Q: What does GW (G0W0 from PBE) give for rhombohedral perovskite cesium germanium bromide (cell parameters taken from CsGeCl3)?
A: The calculated min. direct gap is 1.380 eV.

Task: estimate the LDA result for tetragonal MgNa4Te2Cl2 (space group I4/mmm) (-1.5% strain applied along the [110] axis).
Answer: calculated min. direct gap 1.070 eV

Q: What does r2SCANh give for YAl4N5 (space group C2/m)?
A: The calculated min. direct gap is 3.418 eV.

Task: estimate the GGA-PBE result for a free-standing 2D crystal of MoW2S6 (uniaxial strain ε_xx = +2.4%, x ∥ shortest lattice vector).
Answer: calculated min. direct gap 1.755 eV

Q: What does r2SCANh give for orthorhombic Ta2O5 (tantalum pentoxide) (space group Pmmn)?
A: The calculated min. direct gap is 4.173 eV.
In the lab, Ta2O5 (Amm2) shows a band gap of 4.0 eV (powder, diffuse reflectance).

Q: What does PBEsol+D3 give for rhombohedral Al3In2P2As3 (space group R3m) (P = 4 GPa)?
A: The calculated min. direct gap is 1.193 eV.

Task: estimate the LDA result for monoclinic WTiZnO6 (space group Cm) (-1% strain applied along the [100] axis).
Answer: calculated min. direct gap 2.576 eV

Q: What does HSE06@PBE give for monoclinic Cd6SSe2Te3 (space group Cm) (-1.5% isotropic strain within the (001) plane)?
A: The calculated min. direct gap is 0.926 eV.

Q: What does PBE+D3(BJ) give for tetragonal Sn2LaKO6 (space group P4/mmm)?
A: The calculated min. direct gap is 1.711 eV.

Task: estimate the HSE06@PBE result for trigonal ordered Mg0.5Cd0.5Te (space group P3m1) (+0.75% isotropic strain within the (0001) plane).
Answer: calculated min. direct gap 2.081 eV

Q: What does r2SCAN+D3(BJ) give for RuO4 (space group P-43n) (+1.2% biaxial strain in the (111) plane)?
A: The calculated min. direct gap is 2.606 eV.

Q: What does GGA-PBE give for hexagonal Li3As (lithium arsenide) (space group P63/mmc) (cell parameters taken from Li3Sb)?
A: The calculated min. direct gap is 1.084 eV.